Simulation summary

Cd2HgS2Se in P3m1, (11-20)-oriented surface, 6.3 Å film
functional: PBE+D3(BJ)
EA: 4.25 eV

Al4Cu3 in C2/m, (100)-oriented surface, 8.7 Å film
functional: DFT-PBE
⟨d_NN⟩: 2.588 Å
separation of the film's two opposite outermost atomic planes: 8.074 Å
shortest interatomic distance: 2.534 Å

MoSi2Ti in Pmm2, indium replacing silicon (next to 2 Mo, 6 Si and 4 Ti), 1 in 16
functional: DFT (LDA)
substitutional energy: 1.59 eV

BiSbSe2Te in R3m, 2D form, 2 layers
functional: r2SCAN+D3(BJ)
calculated lowest direct bandgap: 0.915 eV
experimental value: bulk BiSbSe2Te (tetradymite solid solution, R-3m): band gap 0.3 eV (77 K, scanning tunneling spectroscopy)

HfZr2TiS8, sheet
functional: DFT-HSE06
remark: doubtful: it includes the strain energy of another functional's geometry
ΔE_mix vs. isostructural 2D Hf3TiS8 and 2D Zr3TiS8: -0.080 meV atom⁻¹

Al4InSb5 in Imm2, (100)-oriented surface, 8.9 Å film
functional: DFT-HSE06
E_vac − E_VBM: 5.25 eV

bcc indium, (001)-oriented surface, 11.4 Å film
functional: DFT-r2SCAN
remark: doubtful: it includes the strain energy of another functional's geometry
surface energy: 0.43 J m⁻²
experimental value: In (I4/mmm): mean surface energy 0.674 J/m² (high temperature, near melting point)

TaSi4C5 in R3m, As substituting for C (site 3 of 5), 1 in 20
functional: DFT-PBEsol
unit-cell parameter a: 3.164 Å
lattice parameter c: 39.61 Å
doped-site bond distance d_avg, averaged over the 4 nearest neighbours: 2.224 Å
relative change in volume per atom: 3.378 %

TaWTe4 in P-6m2, neutral Te vacancy (next to 3 Ta), 24-atom cell
functional: RPBE
remark: doubtful
near-Fermi-level density of states (DOS, window half-width ≈ 0.4 eV): 0.380 states/eV per atom

HfN4Ti2Zr in Pmmm, neutral hafnium antisite on the zirconium site, 32-atom cell
functional: DFT-r2SCAN
mean outward relaxation of the nearest neighbours around the defect: -0.024 Å
maximum host-atom displacement: 0.024 Å

MoS3SeV in P3m1, neutral vanadium vacancy, 24-atom cell, from the pure elements
functional: PET-OMat-S (machine-learned potential)
remark: doubtful: it includes the strain energy of another functional's geometry
formation enthalpy: 5.28 eV

pyrite-type palladium diantimonide, neutral antimony interstitial, 24-atom cell, Pd-rich
functional: DFT-PBEsol
formation enthalpy: 3.74 eV

NiSi2Ti in Pmn21, hafnium replacing titanium, 25% Hf
functional: LDA (VWN)
near-Fermi-level density of states (DOS, window half-width ≈ 0.4 eV): 0.393 states/eV per atom

anatase titanium dioxide, (110)-oriented surface, 9.3 Å film
functional: RPBE
remark: doubtful: it includes the strain energy of another functional's geometry
surface energy: 0.89 J m⁻²
experimental value: TiO2 (anatase, I41/amd): mean surface energy 0.7 J/m²

MoSe6Te2W3 in P-6m2, neutral molybdenum antisite on the tellurium site, 36-atom cell
functional: rev-vdW-DF2
mean outward relaxation of the nearest neighbours around the defect: -0.178 Å
maximum host-atom displacement: 0.191 Å

orthorhombic magnesium silicon nitride in Pna21, (100)-oriented surface, 13.3 Å film
functional: PW91
remark: doubtful: it includes the strain energy of another functional's geometry
surface energy: 1.87 J m⁻²

cubic indium nitride
functional: DFT-PBEsol
remark: doubtful
longitudinal sound speed in the polycrystalline material: 5.392 km/s
transverse sound velocity v_t of the polycrystalline aggregate: 2.667 km/s
θ_D^el: 357.4 K
experimental value: InN (P63mc): Debye temperature 660 K (calorimetric, fit over narrow temperature range, heat capacity Debye fit)

zinc-blende AlAs in F-43m, (110) surface, 12.0 Å film
functional: HSE06@PBE
calculated E_gap: 1.70 eV
experimental value: bulk AlAs (F-43m): band gap 2.17 eV (298 K)

AlGa4Sb5 in Imm2
functional: HSE06@PBE
calculated E_gap: 0.86 eV
experimental value: Al0.2Ga0.8Sb (alloy, F-43m): band gap 0.94 eV (300 K, cast ingot, p-type 8.6e17 to 2.8e18 cm-3, optical)

ZnGaPS in R3m, neutral Ga vacancy, 28-atom cell
functional: PBEsol+D3(BJ)
remark: doubtful: the moment doesn't fit the electron count, so bands are partly filled on this k-mesh
net spin magnetisation per cell: 1.36 Bohr magnetons
maximum site-projected spin moment: 0.133 Bohr magnetons

BiVP2Br2 in Pm, sheet, 1 layer
functional: PBE+D3(BJ)
remark: doubtful
electron work function: 5.43 eV

CNTi2 in R-3m
functional: vdW-DF2
near-Fermi-level density of states (DOS, window half-width ≈ 0.4 eV): 0.324 states/eV per atom

O5TiW in Pmn21
functional: MACE-MPA-0 (machine-learned potential)
remark: without LO-TO splitting
highest Γ-point phonon frequency: 880 cm-1

AsGaPTl in R3m, (11-20)-oriented surface, 8.3 Å film
functional: DFT-PBEsol
EA: 4.19 eV